First-principles data

crystal	symmetry	system	functional	remark	result	experiment
RhIrAl	Fmmm	in the RhCoAl lattice	PBEsol	-	density of states within about 0.2 eV of the Fermi level 0.633 states/eV per atom	-
Mn₃Co₄	I4mm	-	MS1	-	density of states within about 0.2 eV of the Fermi level 0.607 states/eV per atom; spin polarisation near the Fermi level -11.41 %; largest spin moment on one atom 3.776 μB	-
Hf₃Te₄	R3̄m	-	HSE06	-	density of states within about 0.2 eV of the Fermi level 0.629 states/eV per atom	-
AgCu	R-3m	-	vdW-DF-cx	-	density of states within about 0.2 eV of the Fermi level 0.284 states/eV per atom; mean Fermi velocity 12.26 10⁵ m/s	-
RuPdGe2Si2	R-3m	-	PBEsol	-	density of states within about 0.2 eV of the Fermi level 0.418 states/eV per atom	-
ScFeC₂	Amm2	+1.6% isotropic strain within the (001) plane	HISS	-	density of states within about 0.2 eV of the Fermi level 0.248 states/eV per atom; spin polarisation near the Fermi level -43.97 %; largest spin moment on one atom 2.158 μB	-
MoNbV₂C₃	R3m	-	r2SCAN+SOC	-	density of states within about 0.2 eV of the Fermi level 0.557 states/eV per atom	-
YSn₂	Cmcm	+2.4% (001) biaxial strain, out-of-plane dimension fixed	PBEsol	-	density of states within about 0.2 eV of the Fermi level 0.469 states/eV per atom; energy relative to the unstrained cell 12.34 meV/atom; mean in-plane stress, positive in tension 3.128 GPa	-
TiNb4C4	I4/m	-1% uniaxial strain along [110]	optB86b-vdW	-	density of states within about 0.2 eV of the Fermi level 0.471 states/eV per atom	-
Co₃CuAl₃	R3m	under uniaxial strain of -1.5% in the [0001] direction	PBEsol	doubtful	density of states within about 0.2 eV of the Fermi level 0.721 states/eV per atom; spin polarisation near the Fermi level -35.02 %; largest spin moment on one atom 1.692 μB; energy relative to the unstrained cell 2.323 meV/atom; uniaxial stress, positive in tension -4.151 GPa	-
VCr₂	P2₁/m	-	LDA	-	density of states within about 0.2 eV of the Fermi level 0.625 states/eV per atom	-
Ca₂Au₂Ga₃Al	Cm	under uniaxial strain of +3.6% in the [100] direction	r²SCAN	-	density of states within about 0.2 eV of the Fermi level 0.277 states/eV per atom; energy relative to the unstrained cell 8.539 meV/atom; uniaxial stress, positive in tension 3.792 GPa	-
BaAlTe₂F	P4/mmm	-	r²SCAN	-	density of states within about 0.2 eV of the Fermi level 0.212 states/eV per atom; shear modulus (Hill average) 34.90 GPa; Young's modulus (Hill average) 85.80 GPa; elastic constant C11 97.52 GPa; elastic constant C12 29.98 GPa; elastic constant C13 30.48 GPa	-
AgCu₂In₅	Cm	-	PBEsol	-	density of states within about 0.2 eV of the Fermi level 0.320 states/eV per atom	-
SrAuSn₂	Cmcm	under uniaxial strain of +1% in the [100] direction	PBEsol	-	density of states within about 0.2 eV of the Fermi level 0.348 states/eV per atom; energy relative to the unstrained cell 0.206 meV/atom; uniaxial stress, positive in tension 0.411 GPa	-
LaCoGe3	I4mm	+2% biaxial strain in the (001) plane	PBEsol	-	density of states within about 0.2 eV of the Fermi level 0.414 states/eV per atom; energy relative to the unstrained cell 8.914 meV/atom; mean in-plane stress, positive in tension 3.838 GPa	-
A15 V₃Ge	-	under uniaxial strain of +3% in the [110] direction	r²SCAN	-	density of states within about 0.2 eV of the Fermi level 1.313 states/eV per atom; energy relative to the unstrained cell 5.931 meV/atom; uniaxial stress, positive in tension 5.340 GPa	-
Ti2Bi	I4/mmm	at 4 GPa	TM	-	density of states within about 0.2 eV of the Fermi level 1.171 states/eV per atom	-
B2 NiO	-	-	PBEsol	not the ground state; doubtful: the cell isn't fully relaxed	density of states within about 0.2 eV of the Fermi level 1.140 states/eV per atom; mean Fermi velocity 2.149 10⁵ m/s; spin polarisation near the Fermi level -45.37 %; largest spin moment on one atom 1.418 μB	NiO (rock salt, Fm-3m): ordered moment 2 μB (for Ni)
CaPd₃B	Pm3̄m	-	HSE06	-	density of states within about 0.2 eV of the Fermi level 0.571 states/eV per atom; elastic constant C11 172.2 GPa; elastic constant C12 107.4 GPa; elastic constant C44 -15.62 GPa	-
MnWC₂	P6₃/mmc	in the MnWN₂ lattice	PBEsol+SOC	-	density of states within about 0.2 eV of the Fermi level 0.518 states/eV per atom; largest spin moment on one atom 0.433 μB; largest orbital moment on one atom, in size 0.003 μB	-
Ta₃Pt₃Cu₄	P3m1	in the Ta₃Co₃Cu₄ lattice	PBEsol	-	density of states within about 0.2 eV of the Fermi level 0.549 states/eV per atom	-
IrRh₂Fe₃Co₂	Fmmm	-	SOGGA	-	density of states within about 0.2 eV of the Fermi level 1.329 states/eV per atom; spin polarisation near the Fermi level 5.29 %; largest spin moment on one atom 2.702 μB	-
Zr2Ti2IrCu	P4/mmm	-	r2SCAN-L	-	density of states within about 0.2 eV of the Fermi level 0.567 states/eV per atom	-
Zr₄BN₃	Pm3̄m	under 8 GPa pressure	AM05	-	density of states within about 0.2 eV of the Fermi level 0.304 states/eV per atom	-
Mn3Sn	P63/mmc	-	HSE06	-	density of states within about 0.2 eV of the Fermi level 0.408 states/eV per atom; spin polarisation near the Fermi level -29.23 %; largest spin moment on one atom 3.581 μB	ordered moment 3 μB (for Mn, by neutron diffraction)
SnNbMoS₆	P3m1	-	rev-vdW-DF2	-	density of states within about 0.2 eV of the Fermi level 0.380 states/eV per atom	-
Fe₂TeSeS₂	Pm	under 12 GPa pressure	AM05	-	density of states within about 0.2 eV of the Fermi level 0.168 states/eV per atom	-
TiV4	Fmmm	on the lattice of TiNb4	PBEsol	-	density of states within about 0.2 eV of the Fermi level 2.020 states/eV per atom; spin polarisation near the Fermi level -2.29 %; largest spin moment on one atom 0.542 μB	-
BaCaN₄	C2	-	PBEsol	-	density of states within about 0.2 eV of the Fermi level 0.432 states/eV per atom	-
BaIr₂Tl₅	Immm	-	r²SCAN	-	density of states within about 0.2 eV of the Fermi level 0.466 states/eV per atom	-
ZrAgSn	P6̄2m	in the ZrAgAl lattice	N12	-	density of states within about 0.2 eV of the Fermi level 0.744 states/eV per atom	-